Ge5La2Rh3 (No. 72) by r2SCAN → energy of formation -0.89 eV per atom
Ca2Cu2La7Sb9 (No. 147) by PBE → energy of formation -1.08 eV per atom
CsOH·2H2O (P4mm) by r²SCAN+rVV10 → energy of formation -1.26 eV per atom
FeIr5MnZr (No. 123) by r2SCAN → energy of formation -0.50 eV per atom
BrEr3O4 (No. 63) by PBE → energy of formation -3.30 eV per atom
GeMgNa2S4 (No. 82) by r2SCAN → energy of formation -1.15 eV per atom
Cl6CrMnTl (No. 216) by r2SCAN → energy of formation -1.40 eV per atom
NaW2O6 (P4/mmm) by HSE06 → energy of formation -2.13 eV per atom
Au3Fe2Na5O10 (No. 12) by r²SCAN+U → energy of formation -1.23 eV per atom
NaReO3 (P21/c) by r2SCAN → energy of formation -1.82 eV per atom
K2O12W3Zn2 (No. 146) by r2SCAN → energy of formation -2.18 eV per atom
Li2MgSn (No. 194) by PBE → energy of formation -0.32 eV per atom
MgNb6Zr3 (No. 123) by r2SCAN → energy of formation 0.06 eV per atom
BF3 (R-3c) by r²SCAN+D4 → energy of formation -3.00 eV per atom
MnPdSn (F-43m) by r2SCAN → energy of formation -0.36 eV per atom
Sb2O3 (Pccn) by PBE → energy of formation -1.28 eV per atom [measured: formation enthalpy = -708.7 kJ/mol (298 K, assessed thermochemical value)]
CaRbSe4U2 (No. 166) by PBE → energy of formation -1.31 eV per atom
Cs4PtCO3 (Cm) by r²SCAN+rVV10 → energy of formation -1.30 eV per atom
Cl4Cs2Sr (No. 139) by r²SCAN0 → energy of formation -2.55 eV per atom
AgAlC6Rb2 (No. 25) by r2SCAN → energy of formation 0.30 eV per atom
Cs2KLaCl6 (Fm-3m) by r2SCAN → energy of formation -2.48 eV per atom
Gd2Ir5Si2Sn (No. 127) by r2SCAN → energy of formation -0.83 eV per atom
Cl6CrCu2K (No. 148) by PBE → energy of formation -1.05 eV per atom
AsRbSSe (No. 8) by rev-vdW-DF2 → energy of formation -0.62 eV per atom